r²SCAN+rVV10 gives ordered Sn₀.₇₅Ge₀.₂₅Te (R3m) a V/N of 31.2 A^3/atom.

r²SCAN+U+rVV10 predicts that ZnMnTeO₆ (P312) has a mass per unit volume of 5.99 g/cm³ and an energy above the convex hull of competing phases of -9 meV per atom.

r2SCAN predicts that Mn₃Ru₂Si₃ (P6₃/mcm) has a maximum magnetic moment on an individual atom of 3.47 μB, a μ_0M of 0.00 T, an abs(P(E_F)) of 0.00 % and an E(lowest non-FM order) − E(FM) of -23 meV per magnetic atom.

r²SCAN+rVV10 gives MgCuAl₃ (Pmma) a bulk modulus of 87 GPa.

As measured, LaMg2 (Fd-3m) has a volume of 28.27 Å³/atom (diffraction). r2SCAN gives cubic Laves phase LaMg₂ a V/N of 28.3 A^3/atom.

r2SCAN predicts that NaZrNi (Cmcm) has a net magnetization of 0.00 Bohr magnetons per atom.

PET-OMAD, anharmonic (SCPH), on a structure that the potential relaxed and DFT didn't gives Sc₂Se₂S (C2/m) (temperature: 300) a lowest static phonon frequency in the supercell at 300 K (SCPH, machine-learned potential) of 46 cm^-1, a lowest cell-doubling ω_static (SCPH, 300 K, MLIP) of 51 cm^-1, a static frequency of the lowest Γ-point optical phonon, if polar, at 300 K from SCPH with a machine-learned potential of 95 cm^-1, a degree of anharmonicity at 300 K with zero-point vibrations included (SCPH, ML potential) of 0.26, a MLIP-based SCPH lattice vibrational free energy at 300 K of -14.4 meV per atom and a temperature above which the structure is dynamically stable by SCPH with a machine-learning interatomic potential of 0.0 K.

HSE06 gives Y₄Cu₄W₇TeO₃₂ (P1) a net magnetization of 0.00 Bohr magnetons per atom.

r2SCAN predicts that NbV2C2 (R-3m) has an enthalpy of formation of -0.57 eV per atom.

HSE06 predicts that PmTiNbO₆ (P312) has an enthalpy of formation of -3.21 eV per atom.

r2SCAN gives ThCu₃ (Pmmn) an enthalpy of formation of -0.05 eV per atom.

r2SCAN predicts that Ti₄ON₃ (Pm-3m) has an enthalpy of formation of -2.11 eV per atom.

HSE06 predicts that TlLaP2S6 (P21/c) has a net magnetization of 0.00 Bohr magnetons per atom.

r2SCAN predicts that LiNpO4 (P21/c) has a shear modulus μ of 26 GPa and a Young's modulus (Y) of 68 GPa.

r2SCAN gives K₂TiO₃ (Cmcm) a shear modulus μ of 28 GPa and a Young's modulus (Y) of 73 GPa.

r2SCAN gives a (201) slab of MnIr₂ (Cmmm) a γ_surf of 2.57 J/m².